Calculations on marcasite-type NiSb2 with r2SCAN yield a density of 7.924 g/cm³, a mean distance to the nearest neighbour of 2.539 Å, a lattice constant a of 5.183 Å, a lattice constant b of 6.308 Å, a lattice constant c of 3.874 Å and a mean distance from the Sb site to its 4 nearest neighbours of 2.646 Å. In the lab, NiSb2 (Pnnm) shows a density of 7.979 g/cm³ (marcasite, 298 K) and a = 5.182, b = 6.317, c = 3.84 Å (diffraction, on the paper's own axes).

Calculations on CuNiZn2 [P4/mmm] with r2SCAN yield a density of 8.732 g/cm³, a mean distance to the nearest neighbour of 2.511 Å, a lattice constant a of 2.670 Å, a lattice constant c of 6.750 Å and a mean distance from the Cu site to its 12 nearest neighbours of 2.607 Å.

Calculations on InAl3P4 [Amm2, #38] with r2SCAN yield a density of 3.051 g/cm³, a mean distance to the nearest neighbour of 2.389 Å, a lattice constant a of 3.946 Å, a lattice constant b of 7.898 Å, a lattice constant c of 11.16 Å and a mean distance from the P site to its 4 nearest neighbours of 2.419 Å.

With r2SCAN, we obtain for AuHg2InTe4 [I-42m] a density of 7.376 g/cm³, a mean distance to the nearest neighbour of 2.779 Å, a lattice constant a of 6.502 Å, a lattice constant c of 13.03 Å and a mean distance from the Au site to its 4 nearest neighbours of 2.739 Å.

With r2SCAN, we obtain for Lu2Te3 [P2_1/m, #11] a density of 7.209 g/cm³, a mean distance to the nearest neighbour of 2.968 Å, a lattice constant a of 7.477 Å, a lattice constant b of 4.290 Å, a lattice constant c of 10.78 Å and a β of the conventional cell of 102.5 °. As measured, Lu2Te3 (Fddd) has a density of 7.8 g/cm³.

Calculations on Hf2V2C3N [Pmmm, #47] with r2SCAN yield a density of 9.791 g/cm³, a mean distance to the nearest neighbour of 2.150 Å, a lattice constant a of 3.157 Å, a lattice constant b of 4.328 Å, a lattice constant c of 6.316 Å and a mean distance from the V site to its 6 nearest neighbours of 2.214 Å.

With PBEsol, we obtain for CsO2Cl [C2/c, #15] (remark: doubtful) a density of 3.072 g/cm³, a lattice constant a of 7.438 Å, a lattice constant b of 7.659 Å, a lattice constant c of 8.041 Å and a β of the conventional cell of 109.0 °.

Calculations on Zr2BC [Amm2, #38] with r2SCAN yield a density of 6.696 g/cm³, a mean distance to the nearest neighbour of 2.154 Å, a lattice constant a of 3.117 Å, a lattice constant b of 3.502 Å, a lattice constant c of 9.325 Å and a mean distance from the Zr site to its 7 nearest neighbours of 2.554 Å.